Simulation summary

crystal, space group, case, method, remark, result, lab value
Hf₄CN₃, Pm-3m, "N_C⁰ center, 32-atom cell, from the pure elements", PBE, -, formation energy -1.2 eV, -
Ca₂AuAs (calcium gold arsenide), Immm, "V_As⁰ center, under -3% of biaxial strain in the (110) plane (on the ordered crystal's own axes), 32-atom cell, from the pure elements", MACE-MPA-0 (machine-learned potential), -, formation energy 2.2 eV, -
RuIr, P-6m2, "Fe substituting for Ru, 12.5% Fe", vdW-DF2, -, density of states within about 0.4 eV of the Fermi level 0.969 states/eV per atom; spin polarisation near the Fermi level 4.20 %; net spin moment of the cell 2.595 μB; largest spin moment on one atom 2.495 μB, -
Hf₃WO₈ (hafnium tungsten oxide), P1, -, PBE, doubtful, density of states within about 0.4 eV of the Fermi level 0.409 states/eV per atom, -
zinc-blende aluminum arsenide(110), -, 6.0 Å film, HSE06@PBE, -, ionization potential 5.8 eV, AlAs (F-43m): ionisation energy = 6 eV
Sc-Ru compound ScRu, -, "(110)-cut slab, about 9 Å thick, with Ti for the outermost Sc", PBE, -, mean distance to the nearest neighbour 2.611 Å; height between the outermost atoms 6.563 Å; distance from a replaced site to the nearest atom of the rest of the film 2.536 Å, -
cesium hexaiodostannate double perovskite(111), -, 7.0 Å film, PBE, -, electron affinity 5.1 eV, -
ordered Al₀.₂₅Ga₀.₇₅Sb, P-43m, "V_Al⁰ center, 32-atom cell, from the pure elements", PET-OMAD-S (machine-learned potential), -, formation energy 2.0 eV, -
titanium monosulfide (TiS), P-6m2, "(11-20) facet, 11.3 Å film", r2SCAN, -, work function 3.5 eV, -
digallium pentatelluride (Ga₂Te₅), I4/m, "Ge_Ga center, 1 in 8", PBEsol, -, substitution energy 1.0 eV, -
LiCoAs (lithium cobalt arsenide), P4/nmm, -, LDA, -, density of states within about 0.4 eV of the Fermi level 0.686 states/eV per atom, -
CdHg3Te4, Pm-3m, -, LDA, -, calculated band gap 0.0 eV, -
B1 zirconium nitride(110), -, 4.8 Å film, PBE, doubtful: it includes the strain energy of another functional's geometry, surface energy 2.7 J/m², -
spinel ZnCr₂Se₄, -, -, PBE, -, net magnetic moment 0.9 μB per atom, "saturation moment per atom = 0.8571 μB (spinel, 2 K, magnetisation)"
beta-germanium nitride, P6₃/m, "V_N⁰ center (site 2 of 2), 28-atom cell, Ge-rich", SevenNet-l3i5 (machine-learned potential), -, formation energy 1.9 eV, -
Al₅GaTe₃Se₃, -, atomically thin sheet, LDA, doubtful, electron affinity 3.8 eV, -